Calculations on CuTe2S (#8) with PET-MAD-S 1.6 (machine-learned potential) yield a mean atomic volume of 24 Å3/atom. Calculations on Föppl-structure lithium peroxide (+1.6% biaxial strain in the (0001) plane, other dimensions held) with mBJ yield a computed band gap of 4.8 eV. In the lab, unstrained LiO (P63/mmc) shows an optical gap of 3.0 eV (powder, 295 K, UV/Vis diffuse reflectance). Calculations on BaCaAu2Ag2 (P-3m1) with PET-OMAD-S (machine-learned potential) yield a formation energy from the elements of -0.5 eV/atom. With Stillinger-Weber (force field), we obtain for Cd8S6SeTe (#160) (-2% uniaxial strain along [0001]) a mean atomic volume of 26 Å3/atom. Calculations on SnSi3CGe3 (#25) with HLE17 yield a directional harmonic mean hole mass ⟨1/m_h*⟩⁻¹ of 0.115 m₀. Calculations on Mg6Ir2Au (#164) with HSEsol yield a computed band gap of 0.0 eV. With PET-OMAD-S (machine-learned potential), we obtain for TiIrRhGa (#119) a mean atomic volume of 14 Å3/atom. With PET-OMat-S (machine-learned potential), we obtain for CdCu3O4 (R3m) a mean atomic volume of 13 Å3/atom. With LDA, we obtain for TaNbCo4Al6 (I4/mmm) a density of states within about 0.4 eV of the Fermi energy of 0.515 states/eV per atom and a mixing enthalpy with respect to P4/mmm NbCo2Al3 and P4/mmm TaCo2Al3 of 1.433 meV per atom. Calculations on NbNi2 (Immm) (+1.2% biaxial strain in the (001) plane) with r2SCAN yield a lowest q = 0 optical phonon frequency ν_opt (minus sign if imaginary) of 164.1 cm⁻¹. With PBEsol, we obtain for Ca3Al2O6 (I4/mmm) (at 6 GPa) a mean atomic volume of 11 Å3/atom. In experiments on Ca3Al2O6 (Pm-3m) at ambient pressure, the volume is 13.43 Å³/atom (diffraction). Calculations on SrCa2O3 (Immm) with DD-RSH-CAM yield a computed minimum direct band gap of 5.561 eV. Calculations on NbCoSi (F-43m) with PBEsol+DMFT yield a largest paramagnetic-state d-shell local moment at long times of 0.000 μB and a max. instantaneous d moment of 1.716 μB. With HSE06, we obtain for NbCu3 (Pm-3m) a lowest q = 0 optical phonon frequency ν_opt (minus sign if imaginary) of 69.01 cm⁻¹. With HSE06, we obtain for Ba2NF (#166) (at 4 GPa) a computed minimum direct band gap of 1.747 eV. With PBEsol, we obtain for BeCdSe2 (#8) a shear sound speed (polycrystalline) of 2.288 km/s and a Debye temperature Θ_D from the average sound velocity of 272.6 K.